| compound | symmetry | case | method | remark | volume per atom [Å³ per atom] | measured |
|---|---|---|---|---|---|---|
| ordered Nb0.8Ta0.2N | C2/m, no. 12 | - | PET-OMat-S (machine-learned potential) | - | 11 | - |
| S8Sn3Zr | R-3m, no. 166 | +0.8% uniaxial strain along [0001] | r2SCAN+D3(BJ)-ATM | - | 23 | - |
| Ga3Al4P4As3 | R3m | - | GFN1-xTB (tight binding) | - | 22 | - |
| silicon carbide (SiC) | Pmma, no. 51 | - | DFT (PBE) | - | 11 | SiC (R3m): volume 10.33 Å³/atom (diffraction) |
| titanium disulfide (TiS2) | P-3m1, no. 164 | - | PBE+D3(BJ) | - | 18 | volume 19.14 Å³/atom (diffraction) |
| titanium dioxide (TiO2) | P42/nmc, no. 137 | - | DFT (PBEsol) | - | 10 | TiO2 (P42/mnm): volume 10.41 Å³/atom (diffraction) |
| ordered Hf0.5Zr0.5O2 | Pban, no. 50 | +1% biaxial strain in the (100) plane | PET-OMAD-S (machine-learned potential) | - | 11 | - |
| Al10CuTa | R-3, no. 148 | -2% uniaxial strain along [0001] | EAM (force field) | doubtful: it relaxed to a cell whose proportions differ from the given one's by over 8% | 16 | - |
| GaLiSSe | I212121, no. 24 | - | PW91 | - | 22 | - |
| cubic NbO3Sr | - | -1.2% biaxial strain in the (001) plane | DFT (PBEsol) | - | 13 | unstrained NbO3Sr (Pnma): volume 13.07 Å³/atom (diffraction) |
| Ba2Sb | I4/mmm, no. 139 | - | PET-OMAD-S (machine-learned potential) | - | 41 | - |
| O8Sn3Ti | I-42m, no. 121 | - | DFT (PBE) | - | 11 | - |
| Ga13Ge2 | R-3m, no. 166 | - | DFT (r2SCAN) | - | 23 | - |
| AlInPSb | Pmm2, no. 25 | at 0.5 GPa | DFT (PBEsol) | - | 21 | - |
| GeBiSbTe4 | R3m | -1.2% uniaxial strain along [1-100] | DFT (LDA) | - | 30 | - |
| GeSi2 | P-3m1, no. 164 | -2% biaxial strain in the (0001) plane | DFT (LDA) | - | 20 | - |